Simulation summary

Formula & Symmetry & measured & Functional & Result \\
\hline
trigonal gallium(III) selenide (Ga$_{2}$Se$_{3}$) & P3m1 & Ga2Se3 (Cc): volume 24.56 Å³/atom (diffraction) & r2SCAN+rVV10 & average volume per atom 23.4 Å^3/atom \\
tetragonal AgBiGa$_{4}$Ni$_{3}$Rh$_{2}$ & P4/nmm & - & r²SCAN & bulk modulus K 130 GPa \\